Computed values

When C2INO (P-1) (at 4 GPa) is calculated with rVV10 (remark: without LO-TO splitting), the highest optical phonon frequency at Γ is 2184 1/cm. We ran PET-MAD-S 1.6+D3(BJ) (machine-learned potential) on ordered In0.4Ga0.2Al0.4As (Imm2) (remark: without LO-TO splitting) and found that its highest optical phonon frequency at Γ is 383 1/cm. When unstrained ZnS (F-43m) is measured, the highest zone-centre phonon is 277.5 cm⁻¹ (16 K, Raman scattering). When sphalerite (ZnS) (+1.6% biaxial strain in the (110) plane, other dimensions held) is calculated with PET-MAD-S 1.6 (machine-learned potential) (remark: without LO-TO splitting), the highest optical phonon frequency at Γ is 264 1/cm. When MgSc2Ru (P4/mmm) is calculated with r2SCAN (remark: without LO-TO splitting), the highest optical phonon frequency at Γ is 287 1/cm. When BaPdAlIn (R3m) is calculated with PBEsol (remark: without LO-TO splitting), the highest optical phonon frequency at Γ is 270 1/cm. When β-Cu2HgI4 (I-42m) is calculated with MACE-MPA-0+D3(BJ) (machine-learned potential) (remark: without LO-TO splitting), the highest optical phonon frequency at Γ is 138 1/cm. We ran EAM (force field) on Ta3Pd2 (I4/mmm) (remark: without LO-TO splitting) and found that its highest optical phonon frequency at Γ is 160 1/cm. We ran HSE06 on GaAl3N2Sb2 (Cmm2) (remark: without LO-TO splitting) and found that its highest optical phonon frequency at Γ is 755 1/cm. We ran PBEsol on MgAg2GeS4 (I-4) (remark: without LO-TO splitting) and found that its highest optical phonon frequency at Γ is 367 1/cm. When LiLaSTe (P3m1) is calculated with HISS (remark: without LO-TO splitting), the highest optical phonon frequency at Γ is 367 1/cm. When Ir6Zn3ZrAl2 (Immm) is calculated with PBEsol (remark: without LO-TO splitting), the highest optical phonon frequency at Γ is 330 1/cm. When In2NP (Pmn21) is calculated with r2SCAN (remark: without LO-TO splitting), the highest optical phonon frequency at Γ is 509 1/cm.